| Crystal | Space group | System | experiment | Theory | Remark | Result |
|---|---|---|---|---|---|---|
| Ti₄CdAlC₂ | P-6m2 | neutral C on the Al site, 32 atoms per supercell | - | DFT (PBE) | - | mean outward NN displacement Δr around the defect -0.035 Å; maximum atomic displacement in the host lattice 0.141 Å |
| Cu2GaScO4 | P-3m1 | neutral O vacancy (next to 1 Cu), 32-atom cell | - | DFT (PBEsol) | - | maximum atomic displacement in the host lattice 0.333 Å |
| ordered Sc₀.₆In₀.₂Al₀.₂N | Cm | C incorporated on the N sublattice (next to 1 In and 5 Sc), site fraction 1/15 | - | DFT (PBEsol) | doubtful | total spin magnetic moment of the cell 0.201 Bohr magnetons; maximum local spin moment 0.063 Bohr magnetons |
| (001)-oriented rutile MnF₂ surface | - | 9.9 Å thick film | - | DFT (PBEsol) | not the ground state; doubtful: differences from other cells or methods may come from unequal k-meshes, smearings or other settings | maximum local spin moment 3.976 Bohr magnetons |
| (010)-oriented ordered Sn₀.₅Ge₀.₅O₂ surface | Cmmm | 9.8 Å thick film | - | r2SCAN meta-GGA | doubtful: it includes the strain energy of another functional's geometry | surface energy σ 1.41 J/m² |
| ferroelectric LiNbO₃ | R3c | - | a = 5.148, c = 13.863 Å (297 K) | DFT (PBEsol) | doubtful | lattice constant c 13.81 Å |
| NiAgIn3 | P3m1 | (11-20) surface, 4.6 Å film | - | r2SCAN+rVV10 | doubtful: it includes the strain energy of another functional's geometry | surface energy σ 0.91 J/m² |
| tetragonal WSi2 | I4/mmm | (101) surface, 14.8 Å film | - | DFT (PBEsol) | - | N(E) within ~0.2 eV of EF 0.370 states/eV per atom |
| layered LiTiO2 | R-3m | (11-20) surface, 4.3 Å film | - | r2SCAN meta-GGA | - | WF 2.74 eV |
| ScGa₂AlO₆ | R3 | - | - | MACE-MPA-0 (machine-learned potential) | - | E_form -2.68 eV atom⁻¹ |
| LiAg | P4/mmm | - | - | r2SCAN+rVV10 | - | Drude plasma energy ħω_p averaged over directions 7.855 eV; Drude ħω_p (ab-plane component) 7.852 eV; Drude ħω_p (c-axis component) 7.861 eV; bulk resistivity × MFP, directional mean 9.494 10⁻¹⁶ Ω m²; in-plane ρλ product 9.535 10⁻¹⁶ Ω m²; ρ × λ parallel to the c axis 9.413 10⁻¹⁶ Ω m² |
| hcp Cu | - | neutral H interstitial defect, 36-atom cell, μi = μi(pure element) | - | RPBE+D3 | doubtful: it includes the strain energy of another functional's geometry | formation energy E_f 0.32 eV |
| Ti₄MoN₅ | C2/m | neutral Ti vacancy (site 1 of 2), 30 atoms per supercell | - | r2SCAN meta-GGA | - | N(E) within ~0.4 eV of EF 0.321 states/eV per atom |
| PdHg | - | thin (110)-oriented layer, approximately 11 Å thick | - | DFT (PBE) | - | WF 3.85 eV |
| wurtzite AlN | P6₃mc | neutral Li interstitial defect, 48-atom cell, μi = μi(pure element) | - | DFT (PBEsol) | - | formation energy E_f 3.66 eV |
| Sc4YN5 | C2/m | - | - | HSE06 hybrid DFT | - | calculated electronic band gap 0.96 eV |
| MnP-type FeP | Pnma | - | ordered moment = 0.46 μB (MnP-type orthorhombic, helimagnetic, for Fe, neutron diffraction) | r2SCAN meta-GGA | - | N(E) within ~0.4 eV of EF 0.159 states/eV per atom; maximum local spin moment 1.030 Bohr magnetons |
| (010)-oriented fergusonite LuTaO₄ surface | C2/c | 16.3 Å thick film | - | SevenNet-l3i5 (machine-learned potential) | - | surface energy σ 1.29 J/m² |
| Be₄PdZn | F-43m | - | - | TPSS | - | N(E) within ~0.4 eV of EF 0.178 states/eV per atom |
| (10-10)-oriented Ce₂ZrO₆ surface | P-3m1 | 13.0 Å thick film | - | DFT (PBEsol) | - | surface energy σ 1.38 J/m² |
| (110)-oriented half-Heusler LuPtBi surface | - | 11.5 Å thick film | - | DFT-LDA | - | WF 4.08 eV |
| Al4As2PSb | Pm | - | - | DFT (PBEsol) | - | effective mass of electrons 0.29 mₑ |
| InSbTe₃ | R3m | isolated sheet, 1-layer-thick film | - | PBE+D3(BJ) | doubtful | IP 4.80 eV |
| (100)-oriented In₂Ga₃N₂As₃ surface | Imm2 | 7.8 Å thick film | - | DFT (PBE) | - | average distance from each atom to its closest neighbor 2.269 Å; film thickness (nucleus to nucleus) 7.557 Å; separation of the closest pair of atoms 1.921 Å |